Simulation summary

hybrid DFT (HSE06) run on LaOsSi3 (I4mm), on the lattice of LaFeSi3 (remark: without LO-TO splitting) finished: highest zone-center phonon = 449 cm-1
DFT (r2SCAN) run on ordered Sc0.5In0.25Al0.25N (C2/m), -0.8% uniaxial deformation along [100] (remark: without LO-TO splitting) finished: highest zone-center phonon = 671 cm-1
DFT (PBEsol) run on epsilon-Au3In, +0.75% equibiaxial strain in (001) (remark: without LO-TO splitting) finished: highest zone-center phonon = 154 cm-1
HISS run on intermetallic Hf2RuAl3 (R-3m) (remark: without LO-TO splitting) finished: highest zone-center phonon = 483 cm-1
AM05 run on ordered LiBa0.5Sr0.5Sb (P-3m1), at the lattice parameters of Li2BaCaSb2 (remark: without LO-TO splitting) finished: highest zone-center phonon = 368 cm-1
rigid-ion Morse (force field) run on SrSc2O4 (strontium scandate) (Ama2) (remark: without LO-TO splitting) finished: highest zone-center phonon = 836 cm-1
PET-OMat-S (machine-learned potential) run on intermetallic NbRh2Al3 (P4/mmm), -1% equibiaxial strain in (001) (remark: without LO-TO splitting) finished: highest zone-center phonon = 377 cm-1
DFT (PBEsol) run on intermetallic ScIr2Ga (Fm-3m), under biaxial strain of +2% in the (110) plane, other dimensions fixed (remark: without LO-TO splitting) finished: highest zone-center phonon = 275 cm-1
PET-OMat-S (machine-learned potential) run on Cd4ZnSeTe4 (R3m) (remark: without LO-TO splitting) finished: highest zone-center phonon = 179 cm-1
DFT (LDA) run on Cu2ZrP2 (copper zirconium phosphide) (P-3m1), at the lattice parameters of Cu2ZrAs2 (remark: without LO-TO splitting) finished: highest zone-center phonon = 301 cm-1
DFT (r2SCAN) run on KIrS2 (P-3m1), on the lattice of KIrSe2 (remark: without LO-TO splitting) finished: highest zone-center phonon = 306 cm-1
DFT (r2SCAN) run on RuPSe (P2_1/c), under an applied pressure of 12 GPa (remark: without LO-TO splitting) finished: highest zone-center phonon = 423 cm-1
r2SCAN+D3(BJ)-ATM run on BaCdH2O2F2 (Pm) (remark: without LO-TO splitting) finished: highest zone-center phonon = 3572 cm-1
HISS run on Pt6AuAs (platinum gold arsenide) (Fm-3m) (remark: without LO-TO splitting) finished: highest zone-center phonon = 198 cm-1
MACE-MPA-0 (machine-learned potential) run on ZnSc4P4S (R3m) (remark: without LO-TO splitting) finished: highest zone-center phonon = 348 cm-1
DFT (r2SCAN) run on A15 V3Ga (Pm-3n) (remark: without LO-TO splitting) finished: highest zone-center phonon = 265 cm-1
DFT (r2SCAN) run on SrSO4 (strontium sulfate) (I4_1/amd) (remark: without LO-TO splitting) finished: highest zone-center phonon = 1106 cm-1 [experiment: SrSO4 (Pnma): highest zone-centre phonon = 1190 cm⁻¹ (295 K, Raman spectroscopy)]
DFT (r2SCAN) run on CsK2TlCl4 (cesium potassium thallium chloride) (P2/m) (remark: without LO-TO splitting) finished: highest zone-center phonon = 156 cm-1
DFT (r2SCAN) run on GaAl2As2Sb (Imm2), +3.6% equibiaxial strain in (010) (remark: without LO-TO splitting) finished: highest zone-center phonon = 334 cm-1
DFT (r2SCAN) run on CaMgTe2 (calcium magnesium telluride) (Cmcm) (remark: without LO-TO splitting) finished: highest zone-center phonon = 273 cm-1
N12 run on Cu2ZnSnS4 (I-42m), +2.25% uniaxial strain along [100] (remark: without LO-TO splitting) finished: highest zone-center phonon = 347 cm-1 [experiment: unstrained Cu2ZnSnS4 (I-4): highest zone-centre phonon = 352 cm⁻¹ (single crystal, polarised Raman scattering)]
DFT (r2SCAN) run on ZrO2 (zirconia) (Pca2_1), strained +2.4% in shear between [001] and [010] (remark: without LO-TO splitting) finished: highest zone-center phonon = 724 cm-1 [experiment: unstrained ZrO2 (monoclinic, P21/c): highest zone-centre phonon = 753 cm⁻¹ (powder, Raman spectroscopy)]
DFT (PBEsol) run on Sc2InN3 (scandium indium nitride) (P-3m1), +0.5% uniaxial deformation along [0001] (remark: without LO-TO splitting) finished: highest zone-center phonon = 613 cm-1
DFT (r2SCAN) run on B2 NiMn (remark: without LO-TO splitting) finished: highest zone-center phonon = 263 cm-1